First-principles data

GGA-PBE predicts that rhombohedral KCrO₂ (potassium chromite) in R3m has a largest atomic moment of 2.38 μB, a magnetisation of 0.00 T and a lead of parallel spins over the best other order of -29 meV per magnetic atom.

r2SCAN+U predicts that monoclinic LiCoPO₄ (lithium cobalt phosphate) in Cc has a largest atomic moment of 2.53 μB, a magnetisation of 0.00 T and a lead of parallel spins over the best other order of -1.7 meV per magnetic atom. As measured, LiCoPO4 (Pnma) has an ordered moment of 3.54 μB (for Co, at a low temperature, by neutron diffraction, on a single crystal). As measured, LiCoPO4 (olivine, orthorhombic, Pnma) has a saturation moment per atom of 0.5143 μB (along b, pulsed-field magnetization).

r²SCAN gives Ni3Fe2GeO8 in R-3m a largest atomic moment of 3.55 μB, a magnetisation of 0.33 T and a lead of parallel spins over the best other order of -195 meV per magnetic atom.

r2SCAN+U predicts that rhombohedral GaInCoO₄ in R3m has a largest atomic moment of 2.50 μB, a magnetisation of 0.00 T and a lead of parallel spins over the best other order of -38 meV per magnetic atom.

r²SCAN predicts that orthorhombic Al₄NiGd in Cmcm has a largest atomic moment of 7.12 μB and a size of the spin polarisation at Fermi level of 0.0 %.

r2SCAN+rVV10 gives tetragonal ZnMnBaAs₂ in P4/nmm a largest atomic moment of 3.89 μB, a magnetisation of 0.00 T and a lead of parallel spins over the best other order of -459 meV per magnetic atom.

r2SCAN+U gives Ca2La2Ni2O7 in C2/m a largest atomic moment of 1.52 μB, a magnetisation of 0.00 T and a lead of parallel spins over the best other order of -119 meV per magnetic atom.

r2SCAN+U predicts that monoclinic ordered Na₀.₅Li₀.₅NiO₂ in C2/m has a largest atomic moment of 0.98 μB, a magnetisation of 0.00 T and a lead of parallel spins over the best other order of -5 meV per magnetic atom.

r²SCAN predicts that tetragonal MnCsO₂ in I-42d has a largest atomic moment of 3.23 μB, a magnetisation of 0.62 T, a size of the spin polarisation at Fermi level of 100 % and a lead of parallel spins over the best other order of 45 meV per magnetic atom.

r2SCAN+U gives trigonal CsCrCl₃ (cesium chromium trichloride) in P3₁21 a largest atomic moment of 3.49 μB, a magnetisation of 0.35 T and a lead of parallel spins over the best other order of 54 meV per magnetic atom. When CsCrCl3 (phase not stated) is measured, the ordered moment is 3.2 μB (for Cr, neutron diffraction).

GGA-PBE gives tetragonal V₂OSe₂ in I4/mmm a largest atomic moment of 0.99 μB, a magnetisation of 0.00 T, a size of the spin polarisation at Fermi level of 0.0 % and a lead of parallel spins over the best other order of -37 meV per magnetic atom.

GGA-PBEsol predicts that orthorhombic RhCoGe in Cmcm has a largest atomic moment of 1.12 μB, a magnetisation of 0.00 T, a size of the spin polarisation at Fermi level of 0.0 % and a lead of parallel spins over the best other order of -39 meV per magnetic atom.

r²SCAN predicts that SrMn2P2 in P-3m1 has a largest atomic moment of 3.88 μB, a magnetisation of 0.00 T and a lead of parallel spins over the best other order of -376 meV per magnetic atom.

r²SCAN gives tetragonal TlMn₂SbSe in I4mm a largest atomic moment of 4.05 μB, a magnetisation of 0.00 T and a lead of parallel spins over the best other order of -372.5 meV per magnetic atom.

r2SCAN+U gives monoclinic FeF₂ (iron(II) fluoride) in C2/m a largest atomic moment of 3.45 μB, a magnetisation of 0.43 T and a lead of parallel spins over the best other order of -21 meV per magnetic atom. Measurements on FeF2 (P42/mnm) find an ordered moment of 4 μB (for Fe, 23 K). Measurements on FeF2 (amorphous) find a saturation moment per atom of 1.3 μB (film, approximate; saturated at high field, below 21 K, magnetization).

r²SCAN gives CoC4N3 in R-3c a largest atomic moment of 1.88 μB, a magnetisation of 0.27 T and a lead of parallel spins over the best other order of 5 meV per magnetic atom.

r²SCAN gives monoclinic IrLiK₃O₄ in C2/m a largest atomic moment of 1.12 μB, a magnetisation of 0.00 T and a lead of parallel spins over the best other order of -4 meV per magnetic atom.

r²SCAN predicts that Nd3Mn4Rh9B2 in P6/mmm (remark: 4f moments left out) has a largest atomic moment of 3.79 μB, a magnetisation of 0.00 T, a size of the spin polarisation at Fermi level of 0.0 % and a lead of parallel spins over the best other order of -43 meV per magnetic atom.

r²SCAN predicts that hexagonal V₃PS₃ in P6₃/m has a largest atomic moment of 1.07 μB, a magnetisation of 0.00 T, a size of the spin polarisation at Fermi level of 0.0 % and a lead of parallel spins over the best other order of -74 meV per magnetic atom.

r2SCAN+U predicts that triclinic Fe₂Co₃F₁₅ in P1 has a largest atomic moment of 4.04 μB, a magnetisation of 0.00 T and a lead of parallel spins over the best other order of -183 meV per magnetic atom.

r2SCAN+rVV10 predicts that PbFe2Se4 in I422 has a largest atomic moment of 3.31 μB, a magnetisation of 0.00 T and a lead of parallel spins over the best other order of -504 meV per magnetic atom.

r2SCAN+U predicts that Pb4Fe3O8Br in P4/mmm has a largest atomic moment of 3.88 μB, a magnetisation of 0.00 T and a lead of parallel spins over the best other order of -261 meV per magnetic atom. Measurements on it find an ordered moment of 4.01 μB (for Fe, 10 K, neutron powder diffraction).

r2SCAN+U gives monoclinic Cr₂F₅ (chromium(II,III) fluoride) in C2/m a largest atomic moment of 2.91 μB, a magnetisation of 0.00 T and a lead of parallel spins over the best other order of -59 meV per magnetic atom. Experimentally, Cr2F5 (C2/c) has an ordered moment of 2.66 μB (for Cr, 2 K, neutron powder diffraction).

GGA-PBE gives orthorhombic Fe₂Ti₄SiP₂ in Amm2 a largest atomic moment of 1.21 μB, a magnetisation of 0.00 T, a size of the spin polarisation at Fermi level of 0.0 % and a lead of parallel spins over the best other order of -22 meV per magnetic atom.